Computed values

V$_2$Cr$_3$Si$_3$ (Ibam, orthorhombic); r2SCAN meta-GGA; nearest neighbours (Cr–Cr): 2.34 Å; nearest neighbours (Si–Si): 2.34 Å; nearest neighbours (V–Si): 2.46 Å; nearest neighbours (Cr–Si): 2.47 Å
Cu2SbBr6 (C2/m); r2SCAN+rVV10; formation energy: -0.5 eV/atom
SmRhGe (Pnma, orthorhombic); r2SCAN meta-GGA; volume: 19 Å³/atom
FeRh$_{18}$Zn$_{10}$B$_8$ (P4/mbm, tetragonal); r2SCAN meta-GGA; net magnetic moment: 0.1 μB/atom
SrCa$_2$Pd$_7$B$_2$ (R$\bar{3}$m, rhombohedral); r2SCAN meta-GGA; reflectance (450 nm): 50 %; reflectance (550 nm): 57 %; reflectance (633 nm): 56 %; reflectance (650 nm): 57 %
Rb$_2$CeSnS$_4$ (P2/m, monoclinic); r2SCAN + spin-orbit coupling; valence spin splitting: 0.00 meV; valence spin splitting coefficient α: 0.00 eV Å; conduction spin splitting: 0.00 meV; conduction spin splitting coefficient α: 0.00 eV Å
Ni$_5$In$_3$Ge$_2$ (Cmcm, orthorhombic); r2SCAN meta-GGA; interband ε2 (0.5 eV): 44; interband ε2 (0.75 eV): 39; interband ε2 (1 eV): 31; interband ε2 (1.25 eV): 21; interband ε2 (1.5 eV): 18; interband ε2 (2 eV): 15
Na3Nd2ErTe6 (sodium neodymium erbium telluride) (C2/m); r2SCAN+rVV10; mean Bader charge (Na): 0.86 e; mean Bader charge (Nd): 1.77 e; mean Bader charge (Er): 1.81 e; mean Bader charge (Te): -1.32 e
LaMnRu (Imma, orthorhombic); r2SCAN meta-GGA; electrons per atom (filled shells, La 5d): 2.5; band centre from the Fermi level (filled shells, La 5d): -2.27 eV; electrons per atom (filled shells, La 4f): 0.2; band centre from the Fermi level (filled shells, La 4f): -1.60 eV; electrons per atom (filled shells, Mn 3d): 5.4; band centre from the Fermi level (filled shells, Mn 3d): -3.21 eV
Cs$_3$RbOCl$_2$ (Immm, orthorhombic); r2SCAN+rVV10; quadrupole coupling size (O): 1.11 MHz; highest NQR line (O): 0.333 MHz; field gradient Vzz (Cl): -1.46 ×10²¹ V/m²; field gradient's asymmetry (Cl): 0.90; quadrupole coupling size (Cl): 2.88 MHz; highest NQR line (Cl): 1.62 MHz
CdP2 (P21/c); HSE06 hybrid DFT; calculated least direct gap: 1.18 eV; calculated band gap with spin-orbit coupling: 1.18 eV; vs expt.: CdP2 (P43212): band gap = 2.06 eV (single crystal, 300 K); CdP2 (phase not stated): band gap = 1.93 eV (approximate)
Rb$_4$ZnH$_6$ (Cm, monoclinic); HSE06 hybrid DFT; calculated least direct gap: 4.20 eV; calculated band gap with spin-orbit coupling: 4.10 eV